NaMnF4 in P21/c by PBE+U -> mean atomic volume 13.6 Å³ per atom; vs expt.: volume = 12.78 Å³/atom (diffraction)